Calculated properties

formula & space group & case & measured & functional & result \\
\hline
tetragonal TaCo$_2$Al$_5$ (101) surface & I4/mmm & non-spin-polarized & - & r2SCAN & specific surface energy 2.33 J/m^2 \\
1T-vanadium diselenide (0001) surface & P-3m1 & - & VSe2 (P-3m1): work function = 5 eV (film, 1 layer, 300 K, synchrotron photoemission) & r²SCAN+rVV10 & E$_{vac}$ − E$_F$ 5.40 eV \\
orthorhombic BaCaSn & Pnma & - & - & HSE06 with spin-orbit coupling & DOS effective mass of electrons in the n region 0.40 m_0; calculated offset of the lowest direct gap above the band gap 0.04 eV \\
tetragonal Cs$_2$V$_5$O$_{13}$ & I4mm & - & - & r²SCAN+DMFT at 600 K with no U on the anions & E(α = 5 μm⁻¹) in DMFT (insulator) 1.3 eV; solar absorptance α$_s$ of the 200 nm insulating film (DMFT) 40 %; DMFT-calculated linear absorption coefficient for 633 nm light 2.5 per μm; DMFT-calculated reflectivity R at λ = 633 nm 10 % \\